GGA-PBEsol gives KSe3Br (R3m) (remark: without LO-TO splitting) a highest Γ-point phonon frequency of 289 cm⁻¹.

GGA-PBEsol gives InBNP (R3m) (remark: without LO-TO splitting) a highest Γ-point phonon frequency of 953 cm⁻¹.

r²SCAN predicts that Ti3Ta3Al2 (R32) (remark: without LO-TO splitting) has a highest Γ-point phonon frequency of 308 cm⁻¹.

GGA-PBEsol predicts that PbTiO3 (P4mm) (+1% isotropic strain within the (001) plane) (remark: without LO-TO splitting) has a highest Γ-point phonon frequency of 619 cm⁻¹. Experimentally, unstrained PbTiO3 (tetragonal, P4mm) has a highest zone-centre phonon of 794 cm⁻¹ (single crystal, A1(LO3) mode, Raman).

GGA-PBEsol predicts that BeCdSSe (P3m1) (remark: without LO-TO splitting) has a highest Γ-point phonon frequency of 514 cm⁻¹.

GGA-PBE predicts that fluorite-type TiH2 (remark: without LO-TO splitting) has a highest Γ-point phonon frequency of 1286 cm⁻¹.

GGA-PBEsol gives tetragonal Pt2Si ((001) in-plane biaxial strain of +3%, no out-of-plane cell relaxation) (remark: without LO-TO splitting) a highest Γ-point phonon frequency of 291 cm⁻¹.

PET-OMAD-S+D3(BJ) (machine-learned potential) predicts that ScY2GaN4 (R-3m) (remark: without LO-TO splitting) has a highest Γ-point phonon frequency of 628 cm⁻¹.

EAM (force field) gives D022 TaAl3 (I4/mmm) (remark: without LO-TO splitting) a highest Γ-point phonon frequency of 277 cm⁻¹.

GGA-PBEsol predicts that MgO (Fm-3m) (remark: without LO-TO splitting) has a highest Γ-point phonon frequency of 393 cm⁻¹. Experimentally, it has a highest zone-centre phonon of 396.5 cm⁻¹ (rocksalt, single crystal, 295 K, infrared reflectance).

GGA-PBEsol gives cubic ZnS (+0.5% [111] uniaxial strain) (remark: without LO-TO splitting) a highest Γ-point phonon frequency of 280 cm⁻¹. In the lab, unstrained ZnS (F-43m) shows a highest zone-centre phonon of 277.5 cm⁻¹ (16 K, Raman scattering).

r²SCAN predicts that CsCl-type IrAl ((001) in-plane biaxial strain of -1.5%, no out-of-plane cell relaxation) (remark: without LO-TO splitting) has a highest Γ-point phonon frequency of 317 cm⁻¹.